DFT results

spessartine (Mn₃Al₂Si₃O₁₂) by DFT (LDA) -> isotropic shear modulus 88.0 GPa, isotropic Young's modulus 227 GPa, isotropic Poisson's ratio 0.292, elastic constant C11 307 GPa, elastic constant C12 120 GPa, elastic constant C13 120 GPa [experiment: shear modulus = 93.35 GPa (garnet, single crystal, 298 K, Hill average of single-crystal constants, resonance), Poisson's ratio = 0.274 (garnet, 298 K, Hill average from single-crystal constants, resonance), C11 = 310 GPa (295 K, Brillouin scattering), C12 = 114 GPa (295 K, Brillouin scattering)]
CsBiGeS₄ (#14) by LAK -> lattice constant a 6.795 Å, lattice constant b 7.133 Å, lattice constant c 19.400 Å, cell angle β 112.69 degrees
CrB-type ZrPd by OFR2 -> lattice constant a 3.360 Å, lattice constant b 10.333 Å, lattice constant c 4.314 Å
monoclinic Ga₂Se₃ by revPBE+D3 -> formation energy -0.57 eV/atom [experiment: Ga2Se3 (phase not stated): formation enthalpy = -406 kJ/mol]
sphalerite (ZnS) by OFR2 (remark: without LO-TO splitting) -> highest zone-center phonon 279 cm-1 [experiment: highest zone-centre phonon = 276.9 cm⁻¹ (inelastic neutron scattering at room temperature)]
CsYZnSe₃ (#63) by BEEF-vdW -> volume 31.8 Å³/atom [experiment: volume = 29.82 Å³/atom (153 K, diffraction)]
EuO (Fm-3m) by optB86b-vdW -> longitudinal speed of sound 4.73 km/s, transverse speed of sound 2.77 km/s, Debye temperature 363 K [experiment: Debye temperature = 353 K]
brucite (Mg(OH)₂) by vdW-DF3-opt2 -> bulk modulus 54 GPa [experiment: bulk modulus = 36.7 GPa (brucite (CdI2-type, trigonal), single crystal, 300 K, Brillouin spectroscopy)]
RbAuCl₄ (#15) by rVV10 -> lattice constant a 12.205 Å, lattice constant b 5.765 Å, lattice constant c 9.859 Å, cell angle β 101.39 degrees [experiment: b = 5.902 Å (crystal structure determination, on the paper's own axes)]
BaMgF₄ (#36) by rev-vdW-DF2 -> formation energy -3.86 eV/atom
Ba₅Ta₄O₁₅ (#164), structure relaxed at the r²SCAN level by TASK -> theoretical least direct gap 4.24 eV
pyrite-type RuO₂ by r²SCAN+rVV10 -> cohesive energy 5.31 eV per atom [experiment: RuO2 (P42/mnm): cohesive energy = 5.02 eV per atom (heats of formation)]
TlBiS2 (R-3m) by vdW-DF2 -> formation energy -0.53 eV/atom
Ni₂Mo₃O₈ (#186) by DFT-PBE -> spin moment of Ni 1.48 μB [experiment: ordered moment = 1.1 μB (hexagonal, polar honeycomb M2Mo3O8 type, single crystal, for Ni, 2 K, single-crystal neutron diffraction)]
fergusonite LaNbO₄ (#15) by DFT-PBE -> volume 14.4 Å³/atom [experiment: volume = 13.95 Å³/atom (diffraction)]
CsCdAuS₂ (#67) by DFT-r2SCAN -> formation energy -0.88 eV/atom
CsSbSe₂ (#14) by vdW-DF-cx -> formation energy -0.73 eV/atom
orthorhombic CaZrO₃ (#62) by vdW-DF-cx -> lattice constant a 5.759 Å, lattice constant b 7.989 Å, lattice constant c 5.560 Å [experiment: a = 4.02 Å (perovskite, on the paper's own axes)]
NbSe₃ (#11) by vdW-DF-cx -> magnetic moment 0.00 μB/atom
Cs₂HgCl₄ (#62) by DFT-PBE -> lattice constant a 10.023 Å, lattice constant b 7.805 Å, lattice constant c 14.145 Å [experiment: a = 9.773, b = 7.528, c = 13.373 Å (diffraction, on the paper's own axes)]
IrS₂ (#62) by r²SCAN0 -> theoretical least direct gap 2.30 eV [experiment: optical gap = 0.9 eV (300 K, direct)]
TiRh3 (Pm-3m) by HSE06+D3 -> Debye temperature 553 K [experiment: Debye temperature = 526 K (calorimetric)]
zinc blende CdS (#216) by BLYP -> bulk modulus 46 GPa [experiment: CdS (P63mc): bulk modulus = 62 GPa]
matlockite-type BaClF by PBE0 -> elastic constant C33 61.4 GPa, elastic constant C44 19.7 GPa, elastic constant C66 21.9 GPa [experiment: C33 = 65.6 GPa (sound velocities), C44 = 20.4 GPa (sound velocities), C66 = 23.8 GPa (sound velocities)]